Computed values

When CaO (Fm-3m) is measured, the formation enthalpy is -635 kJ/mol, or -3.29 eV/atom (298 K, Kubaschewski thermochemical tables). When lime (CaO) is calculated with HSEsol, the ΔE_f is -3.10 eV/atom. We ran r²SCAN on ThCu2Zn9 [I4_1/amd] and found that its ΔE_f is -0.26 eV/atom. When Tl2Si2O7 [P2_1/c] is calculated with r²SCAN, the ΔE_f is -1.99 eV/atom. We ran r²SCAN on Ti5Ir4 [P-3m1] and found that its ΔE_f is -0.82 eV/atom. When Hf17Ge18 [Cmcm] is calculated with r²SCAN, the ΔE_f is -0.65 eV/atom. In experiments on CuAl2 (I4/mcm), the formation enthalpy is -9.75 kcal/mol (298 K). We ran r²SCAN on θ-CuAl2 [I4/mcm] and found that its ΔE_f is -0.16 eV/atom. When Bi12In19IrO48 [R-3] (no spin) is calculated with r2SCANh, the ΔE_f is -1.49 eV/atom. We ran r²SCAN on La3VO7 [Pnma] and found that its ΔE_f is -3.42 eV/atom. When Sc5Zr7Ni8Cu4Sn12 [Cm] is calculated with r²SCAN, the ΔE_f is -0.68 eV/atom. We ran r2SCAN+rVV10 on CuMg2AlTe4 [I-4] and found that its ΔE_f is -0.69 eV/atom. When Mg24Zn4PdV3O32 [I4/mmm] is calculated with r2SCAN+U, the ΔE_f is -2.67 eV/atom. When Y3SiTe2 [C2/m] is calculated with r2SCAN+rVV10, the ΔE_f is -1.40 eV/atom.